DFT results

We ran GW (G₀W₀@PBEsol) on Ge5Si (space group Imm2) (-2% uniaxial strain along [100]) and found that its theoretical E_g (direct) is 1.254 eV. We ran GGA-PBE on MnIr₆Zn₅C₃ (space group #51) and found that its highest spin magnetic moment among all atomic sites is 2.290 Bohr magnetons. We ran PBE+U on EuPd₄C₄ (space group #137) and found that its total magnetic moment per atom is 0.7 μ_B/atom. We ran AM05 on A-type La₂O₃ and found that its theoretical E_g (direct) is 3.955 eV. Experiment gives La2O3 (C-form, Ia-3) an optical gap of 5.6 eV (film, onset of strong absorption, UV absorption edge). We ran PET-OMat-S (machine-learned potential) on CrSb (space group Cmcm) and found that its relative total energy (P63/mmc phase taken as zero) is -0.53 meV/atom. When cubic MoC (space group #225) is calculated with r2SCAN meta-GGA (remark: without LO-TO splitting), the top zone-centre optical mode is 352 cm-1. We ran GGA-PBEsol on CsMn2P2 (space group I4/mmm) (no spin) and found that its cell volume per atom is 20 Å^3/atom. Measurements on CsMn2P2 (I4/mmm) find a volume of 23.87 Å³/atom (diffraction). When CdV₂O₆ (space group #225) (at 10 GPa) is calculated with GGA-PBE (remark: doubtful: the gap is so narrow that the bands may be crossed or inverted), the theoretical E_g (direct) is 0.063 eV. We ran HSE06@PBE on InAlPAs (space group Pmm2) (-4.5% biaxial strain in the (001) plane, other dimensions held) and found that its theoretical E_g (direct) is 2.215 eV. We ran DFT-LDA on Mo₃Ag (space group #223) and found that its theoretical energy gap is 0.0 eV. We ran PBE+D3(BJ) on TiSn₂S₆ (space group #164) (+1.6% biaxial strain in the (0001) plane, other dimensions held) and found that its harmonic mean of the directional hole effective masses is 0.936 mₑ, its total energy per atom referenced to zero strain is 5.132 meV/atom and its mean in-plane stress σ_∥ (positive = tensile) is 2.479 GPa. When ScGe₂SbSe₅ (space group #156) (+1.5% uniaxial strain along [1-100]) is calculated with HSE06 hybrid DFT, the theoretical E_g (direct) is 0.986 eV. We ran PW91 on ordered Hf₀.₅Ti₀.₅O₂ (space group #109) and found that its theoretical energy gap is 2.4 eV. Experiment gives Hf0.5Ti0.5O2 (orthorhombic, Pbcn) an optical gap of 3.42 eV (film, as deposited, indirect allowed transition, XPS Hf:Ti 0.48:0.52, optical absorption). We ran r2SCAN meta-GGA on ordered Sn₀.₄₃₇₅Si₀.₅₆₂₅ (space group #156) (on the lattice of Ge7Si9) and found that its near-Fermi-level density of states (DOS, window half-width ≈ 0.4 eV) is 0.178 states/eV per atom. We ran GGA-PBEsol on Mg6P3As (space group R-3m) and found that its E_form is -0.5 eV atom⁻¹. We ran HSE06@PBE on CaH₁₂O₆Br₂ (space group #150) (-1% uniaxial strain along [0001]) and found that its theoretical energy gap is 5.4 eV. When ordered MoSe₁.₅Te₀.₅ (space group #44) is calculated with r2SCAN+rVV10, the electron effective mass m* is 0.70 mₑ. We ran GW (G₀W₀@PBE) on BiSbS₂I₂ (space group #31) (+1% uniaxial strain along [100]) and found that its theoretical E_g (direct) is 2.272 eV. We ran HSE06 hybrid DFT on LuCrO₃ (space group #148) (on the lattice of LaCrO3) and found that its total magnetic moment per atom is 0.0 μ_B/atom. We ran GGA-PBEsol on CuTaS₃ (space group #62) (-1.5% uniaxial strain along [001]) and found that its lattice parameter a is 9.447 Å, its unit-cell edge length b is 3.471 Å, its lattice constant c is 11.51 Å, its density ρ is 5.993 g/cm^3, its average nearest-neighbour interatomic distance is 2.264 Å and its minimum first-shell coordination distance d_min of S is 2.248 Å. When CuTaS3 (Pnma) is measured, a = 9.49, b = 3.53, c = 11.82 Å (diffraction, on the paper's own axes). When ordered CoGe₀.₂₅Si₀.₇₅ (space group #146) (-3% biaxial strain in the (10-10) plane) is calculated with GGA-PBEsol, the cell volume per atom is 11 Å^3/atom. When Ti₂CuAl (space group #156) is calculated with SevenNet-0 (machine-learned potential), the Voigt–Reuss–Hill shear modulus is 17.72 GPa, the aggregate Young's modulus Y (VRH) is 50.47 GPa, the second-order elastic constant C11 is 122.9 GPa, the second-order elastic constant C12 is 101.2 GPa, the second-order elastic constant C13 is 99.32 GPa and the second-order elastic constant C33 is 161.6 GPa. We ran vdW-DF-cx on ordered In₀.₂₅Ga₀.₇₅Se₀.₇₅S₀.₂₅ (space group #156) (+1% biaxial strain in the (0001) plane) and found that its cell volume per atom is 25 Å^3/atom. When CdZnSSe (space group P-6m2) (on the lattice of GeZnSSe) is calculated with rev-vdW-DF2, the average nearest-neighbour interatomic distance is 2.359 Å and the average distance from the Cd site to its 3 nearest neighbors is 2.399 Å.